First-principles data

hcp titanium, (0001)-plane biaxial strain: -2.4%, cell clamped out of plane | PBE (remark: doubtful) | energy relative to the unstrained cell 17.02 meV/atom
orthorhombic TiWCu2 intermetallic [Pmm2, No. 25] | AM05+SOC | computed band gap 0.0 eV
orthorhombic tungsten molybdenum nitride W5MoN6 [Imm2, No. 44], biaxial ε∥ = +4.5%, (001) plane | r2SCAN | lattice constant a 2.983 Å | lattice constant b 18.20 Å | lattice constant c 4.891 Å | density 13.75 g/cm³ | mean distance to the nearest neighbour 2.157 Å | shortest distance from Mo to its first shell of neighbours 2.329 Å
rock-salt zirconium nitride, biaxial ε∥ = +1.5%, (110) plane | vdW-DF | density of states within about 0.2 eV of the Fermi level 0.358 states/eV per atom | mean Fermi velocity 9.496 10⁵ m/s | energy relative to the unstrained cell 7.664 meV/atom | mean in-plane stress, positive in tension 6.354 GPa
trigonal silver copper bromide AgCuBr2 [P3m1, No. 156] | GFN1-xTB (tight binding) | shear modulus (Hill average) 7.32 GPa | Young's modulus (Hill average) 20.76 GPa | elastic constant C11 49.57 GPa | elastic constant C12 35.10 GPa | elastic constant C13 35.97 GPa
tetragonal LiFePO4 (lithium iron phosphate) [I-4, No. 82], spin-polarized, FM | r2SCAN | energy of formation -2.2 eV/atom; vs lab value: LiFePO4 (Pnma): formation enthalpy = -2.393 eV/atom (high-temperature drop calorimetry)
trigonal Cd2ZnSeTe2 [P3m1, No. 156] | PBE | lattice constant a 4.463 Å | lattice constant c 10.95 Å | density 5.489 g/cm³ | mean distance to the nearest neighbour 2.666 Å
cubic VCr2Sn intermetallic [Fm-3m, No. 225] | SevenNet-0 (machine-learned potential) (remark: without LO-TO splitting) | top optical phonon 199 cm-1
orthorhombic Ta3N5 (tantalum(V) nitride) [Cmcm, No. 63] | TPSS | hole mass (harmonic mean over directions) 0.543 m_e
rhombohedral Ga5AlP3Sb3 [R3, No. 146] | revPBE | density of states within about 0.4 eV of the Fermi level 0.062 states/eV per atom
rhombohedral AuBiPI [R3m, No. 160] | PBEsol | volume 28 Å³/atom
RbCuFeF5 [Imma] | PBE+U | energy of formation -2.5 eV/atom
monoclinic tungsten molybdenum telluride W3MoTe8 [Pm, No. 6], 2 GPa | PBE+D3(BJ) | volume 24 Å³/atom
monoclinic MnP2O7 [P21, No. 4] | PBE+U | largest spin moment on one atom 3.110 μB
rhombohedral lithium manganese cobalt oxide Li4MnCo3O8 [R-3m, No. 166], biaxial ε∥ = -3%, (0001) plane | PBEsol (remark: doubtful: the average over energy may be far from the value at the Fermi level itself, and can even change the other way) | spin polarisation near the Fermi level -70.21 %
monoclinic In2Ga2NAs3 [Pm, No. 6] | PBEsol | volume 22 Å³/atom